Formula; Space group; System; Method; Cell volume per atom [Å³ per atom]; lab value
In3NiSn; Cm; -; PET-OMat-S (machine-learned potential); 23.7; -
orthorhombic Fe-Pt-Ni compound FePtNi6; Pmm2; -; DFT-PBEsol; 11.2; -
tetragonal strontium zirconium lead oxide (Sr2ZrPbO6); P4/mmm; -; DFT-PBEsol; 14.6; -
tetragonal lithium scandium copper oxide (LiScCu2O4); P4/mmm; -; DFT-PBE; 10.5; -
ZnSnO2; P4/nmm; -; PBE+D3(BJ); 14.8; -
triclinic hafnium vanadium selenide (HfV3Se8); P1; -; MACE-MPA-0 (machine-learned potential); 20.6; -
triclinic yttrium nickel iodide (Y6NiI10); P-1; -0.75% [001] uniaxial strain; PET-OMat-S (machine-learned potential); 38.3; unstrained Y6NiI10 (P-1): volume 36.06 Å³/atom (293 K, diffraction)
monoclinic Fe-Ni compound Fe3Ni4; C2/m; -3% equibiaxial strain in (100); EAM (force field); 10.4; -
cubic vanadium platinum silicide (VPtSi); F-43m; -; PET-OMat-S (machine-learned potential); 16.5; -
Sr2CaHf2O7; I4mm; -; DFT-PBE; 14.6; -
Sn2GeSiO8; C2; -0.5% biaxial strain in the (001) plane; MACE-MPA-0+D3(BJ) (machine-learned potential); 16.1; -
body-centered cubic Nb; -; -; GFN1-xTB (tight binding); 19.1; volume 18.07 Å³/atom (diffraction)